MACE-MPA-0 (machine-learned potential) predicts that Zr substituting for Sr in SrCuCrAs2 (I-4m2) (1 in 5) has a ΔE_sub of 2.14 eV.
r2SCAN+SOC predicts that the neutral point defect Sb(As) (site 3 of 3) in As3 Ga2 In4 Sb3 (Pm) (24-site supercell) has a D(E) averaged from about 0.4 eV below to about 0.4 eV above E_F of 0.043 states/eV per atom.
HSE06 predicts that Sc substituting for Ti in TiNi2ZnAl4 (I4/mmm) (1 in 4) (remark: doubtful: it includes the strain energy of another functional's geometry) has a ΔE_sub of 0.16 eV.
PBEsol gives the point defect Sn(Si) (next to 2 Co, 2 Ni and 6 Si) in Co2 Ni2 Ru1 Si10 (I4/mmm) (with 10% tin) a D(E) averaged from about 0.4 eV below to about 0.4 eV above E_F of 0.317 states/eV per atom.
HSE06 predicts that the (001) Al1 Sn4 surface (Ccce) (13.2 Å slab) (remark: doubtful: it includes the strain energy of another functional's geometry) has an E_surf of 0.44 J/m^2.
HSE06 gives the (101) Br2 Cl4 Rb2 Zr1 surface (I4/m) (17.9 Å slab) a theoretical band gap of 4.60 eV. As measured, bulk Br2 Cl4 Rb2 Zr1 (alloy, Fm-3m) has an optical gap of 3.78 eV (optical band gap).
r2SCAN+rVV10 gives the (101̄1) Mo1 Ta6 surface (R3̄) (8.2 Å slab) a D(E) averaged from about 0.2 eV below to about 0.2 eV above E_F of 1.070 states/eV per atom.
HSE06 predicts that Fe2P-type Pt2Ge (P-62m) has an average volume per atom of 15.3 Å³ per atom.